Calculated properties

[HSE06] erbium chloride (ErCl3) in P63/mmc, no. 194 (remark: 4f levels left out): theoretical smallest direct gap = 4.65 eV, theoretical band gap in the presence of spin-orbit coupling = 4.63 eV
[r²SCAN0] cubic CaSiO3 perovskite in Pm-3m, no. 221: clamped-ion dielectric permittivity ε(∞) = 3.30, min. optical phonon freq. (Γ point) = 247 cm-1, top of the phonon spectrum at Γ with the LO–TO correction applied = 935 cm-1
[HSE06] Ga4CdSb4Se in R3m, no. 160: κL along a at 300 K (HSE06, BTE) = 13.09 W/mK, phononic thermal conductivity κph parallel to the crystallographic b axis at 300 K from the BTE at the HSE06 level = 13.09 W/mK, lattice part of the thermal conductivity parallel to c at 300 K (Boltzmann transport theory, HSE06 hybrid DFT) = 8.12 W/mK, phonon mean free path at 50% cumulative lattice thermal conductivity at 300 K (BTE, HSE06) = 154.9 nm, orientation-averaged phonon thermal conductivity at 300 K excluding phonon-isotope scattering (BTE with the HSE06 hybrid functional) = 11.65 W/mK, proportion of heat-carrying phonon scattering due to 4-phonon interactions at 300 K (Peierls-Boltzmann equation, HSE06 hybrid functional) = 17.0 %
[HSE06] hafnium vanadium oxide (HfV2O6) in C2/m, no. 12: phonon mean free path at 50% cumulative lattice thermal conductivity at 300 K (BTE, HSE06) = 36.8 nm, proportion of heat-carrying phonon scattering due to 4-phonon interactions at 300 K (Peierls-Boltzmann equation, HSE06 hybrid functional) = 8.3 %
[r2SCAN] Cu2CdSnSeS3 in Cm: mass density = 5.04 g/cm^3, energy above the convex hull of competing phases = 17 meV per atom, E_coh = 3.44 eV atom⁻¹
[r2SCAN] α-WB in I41/amd, no. 141: bulk modulus B = 362 GPa; vs observed: bulk modulus 381 GPa (powder, radial X-ray diffraction in a diamond anvil cell to 36 GPa)
[r²SCAN+rVV10] Y2O4 in C2/m, no. 12: mass density = 5.26 g/cm^3, energy above the convex hull of competing phases = -17 meV per atom, E_coh = 6.64 eV atom⁻¹
[r²SCAN+rVV10] MgB in R-3m, (0001) surface: surface energy = 1.1 J/m^2
[r2SCAN] intermetallic YMg4Pd in Pmma, no. 51, (012) surface: surface energy = 1.1 J/m^2
[r2SCAN] silver bismuth magnesium oxide (Ag3BiMg2O6) in R-3c, no. 167: mass density = 6.92 g/cm^3, energy above the convex hull of competing phases = -58 meV per atom, E_coh = 4.01 eV atom⁻¹
[r2SCAN] BaLa2O4 in Cmce, (112) surface (remark: may be polar): surface energy = 0.5 J/m^2
[r2SCAN] CaMnGe in P4/nmm: theoretical smallest direct gap = 0.11 eV, theoretical band gap in the presence of spin-orbit coupling = 0.10 eV
[r2SCAN] lanthanum beryllium chromium sulfide (La3BeCrS7) in P63, no. 173, (10-11) surface (remark: may be polar): surface energy = 0.7 J/m^2
[r2SCAN] orthorhombic black P: bulk modulus B = 29 GPa; vs observed: bulk modulus 30.4 GPa (black, 298 K, isothermal)
[r²SCAN with the coupling to phonons] intermetallic Sc3Ni3Zn in Cmcm, no. 63: r2SCAN electronic specific heat coefficient γ, including any spin-orbit correction = 12.09 mJ/(mol K²)
[r2SCAN] manganese ruthenium gallium germanide (Mn2Ru4GaGe) in R-3m, no. 166: ΔHf = -0.4 eV atom⁻¹
[r²SCAN+U] thallium scandium chromium oxide (TlScCr2O8) in P-3m1, no. 164: ΔHf = -2.1 eV atom⁻¹
[HSE06] sodium magnesium tin sulfide (Na2MgSnS4) in C2, no. 5: theoretical smallest direct gap = 3.04 eV
[r2SCAN] GdAlO3 perovskite in Pnma: phonon mean-free-path at a normalised accumulated thermal conductivity of 0.5 at 300 K (Peierls–Boltzmann equation, r²SCAN) = 81.4 nm, four-phonon scattering fraction for heat-carrying modes at 300 K from the Boltzmann transport equation with r2SCAN = 4.6 %
[r²SCANh] ordered Mg0.25Hg0.25Zn0.5S in I-4, no. 82: ΔHf = -1.0 eV atom⁻¹
[Boltzmann equation in PET-MAD, on a structure that the potential relaxed and DFT didn't] lutetium molybdenum oxide (LuMoO4) in P-1, no. 2, temperature: 300: average lattice thermal conductivity at 300 K from the Boltzmann transport equation with a machine-learned potential = 7.22 W/mK, lattice thermal conductivity (LTC) along the highest-LTC direction, MLFF-based BTE, 300 K = 8.77 W/mK, lattice thermal conductivity along the least conductive direction at 300 K (BTE, machine-learned potential) = 5.24 W/mK, lattice thermal conductivity anisotropy ratio κ_max/κ_min at 300 K (BTE, machine-learned potential) = 1.67, isotropic average of κl at 300 K in the absence of isotopic disorder (MLFF-based Boltzmann transport calculation) = 7.26 W/mK, mean frequency-normalised phonon linewidth at 300 K from MLIP-based Boltzmann transport = 1.56 %
[r2SCAN] cubic perovskite BaRuO3 in Pm-3m: ΔHf = -2.0 eV atom⁻¹
[r2SCAN] intermetallic RuSn2 in I4/mcm, no. 140: mass density = 9.58 g/cm^3, energy above the convex hull of competing phases = 68 meV per atom, E_coh = 4.37 eV atom⁻¹, DOS at EF = 0.57 per eV per atom
[r2SCAN] scandium bismuth oxide (Sc4Bi2O) in I4/mmm, no. 139: energy width of the hyperbolic regime = 0.00 eV, metric chroma (C*) = 6, CIELAB lightness = 64, a* = -1, b* = -6, minimum ħω_p over polarizations = 1.65 eV